{"compound": "lutetium orthoniobate", "space_group": "#115", "method": "PBE", "hole mass (harmonic mean over directions) [m_e]": 1.541}
{"compound": "Sn2LaKO6", "space_group": "#123", "method": "PET-OMat-S+D3(BJ) (machine-learned potential)", "volume [Å³ per atom]": 14}
{"compound": "B2 CuTi", "system": "relaxed from the CsCl structure type", "method": "EAM (force field)", "energy relative to the CuPt type structure [meV/atom]": -74.54}
{"compound": "Ni3Co", "space_group": "#166", "system": "uniaxial strain ∥ [0001]: -1.5%, transverse dimensions constant", "method": "MEAM (force field)", "energy relative to the unstrained cell [meV/atom]": 2.874, "uniaxial stress, positive in tension [GPa]": -5.720}
{"compound": "SnRuBa2O6", "space_group": "#123", "system": "uniaxial strain ∥ [100]: +2%, transverse dimensions constant", "method": "revTPSS", "net moment [μB per atom]": 0.2}
{"compound": "HfTaC2", "space_group": "#187", "method": "PBE", "energy of formation [eV per atom]": -0.7}
{"compound": "h-tungstic oxide", "space_group": "#191", "system": "biaxial ε_∥ = -2%, (10-10) plane", "experiment": "unstrained WO3 (P6/mmm): volume = 14.99 Å³/atom (diffraction)", "method": "PBEsol", "volume [Å³ per atom]": 15}
{"compound": "SnSb7", "space_group": "#160", "method": "PBE+D3(BJ)", "density of states within about 0.2 eV of the Fermi level [states/eV per atom]": 0.331}